| Compound | Symmetry | Case | measured | Functional | Remark | Result |
|---|---|---|---|---|---|---|
| W2Fe3Si | P6_3/mmc | (10-10) surface plane, thickness t = 4.1 Å | - | DFT-PBEsol | - | DOS within ~0.2 eV of E_F 1.242 states/eV per atom; near-E_F spin polarization -20.53 %; largest atomic spin magnetic moment 2.102 μB |
| InCrBF6 | P1 | - | - | DFT-PBEsol | - | theoretical largest gap near E_F 1.288 eV; theoretical ε(lowest unoccupied) − ε(highest occupied) 1.288 eV |
| ScCrS3 | R-3 | calcium-on-scandium substitution, 1-in-6 replacement | - | DFT-r2SCAN | - | a-axis lattice constant 6.283 angstrom; lattice parameter c 16.95 angstrom; ⟨d⟩ from the doped site to its 6 NNs 2.751 angstrom; volumetric strain based on volume per atom 1.304 % |
| CdHg4SSe4 | Imm2 | - | - | SCAN0 | - | theoretical largest gap near E_F 0.595 eV; theoretical ε(lowest unoccupied) − ε(highest occupied) 0.595 eV |
| Ti3Ni5 | P4/mmm | (110) surface plane, thickness t = 8.7 Å | - | WC | - | DOS within ~0.2 eV of E_F 0.812 states/eV per atom |
| Zn4SiGe3O12 | P-1 | - | - | MACE-MPA-0 (machine-learned potential) | - | aggregate shear-wave velocity V_S 4.125 km s⁻¹; θ_D from the mean sound velocity 647.5 K |
| Ba2OsH6 | Fm-3m | (111) surface plane, thickness t = 13.8 Å | - | rVV10 | - | theoretical E_g 1.44 eV |
| HoMn2Si2 | I4/mmm | - | saturation moment per atom = 1.33 μB (ThCr2Si2 type, powder, 4.2 K, at 20 kOe, Faraday method) | PBEsol+SOC | - | net magnetic moment μ 1.41 μ_B/atom |
| A15 Mo3Ir | - | hafnium-on-molybdenum substitution, 4.17% Hf doping | - | DFT-r2SCAN | - | a-axis lattice constant 4.982 angstrom; ⟨d⟩ from the doped site to its 14 NNs 2.924 angstrom; volumetric strain based on volume per atom 0.958 % |
| Ca3Ag2F8 | P2/m | - | - | OFR2 | - | theoretical E_g 2.47 eV |
| PrMo2Si2C | P4/mmm | - | a = 4.214, c = 5.409 Å (295 K, diffraction) | DFT-r2SCAN | - | a-axis lattice constant 4.225 angstrom; lattice parameter c 5.444 angstrom; density 6.852 g/cm3; avg. NN distance r_NN 2.318 angstrom; Pr–neighbour distance averaged over the 2 closest atoms 2.722 angstrom |
| InGa2PAs2 | P3m1 | C substituting for P (site 2 of 2), 1 in 8 | - | DFT-PBEsol | - | substitution energy 2.95 eV |
| Cu8O7 | I-4m2 | neutral O vacancy (site 5 of 5), 30-atom cell, Cu-rich | - | DFT-PBEsol | doubtful: it relaxed to a cell whose proportions differ from the given one's by over 8% | formation energy 0.39 eV |
| MgSc2ZrO | P4/mmm | neutral Zr vacancy, 40-atom cell | - | DFT-HSE06 | - | DOS within ~0.4 eV of E_F 0.520 states/eV per atom |
| W2B3 | Imm2 | - | - | revTPSS | doubtful: it includes the strain energy of another functional's geometry | heat of formation -0.36 eV/atom |
| Sc2SiS | Cmcm | neutral silicon interstitial, supercell size: 32 atoms, reference: pure elements | - | DFT-PBEsol | - | formation energy 4.37 eV |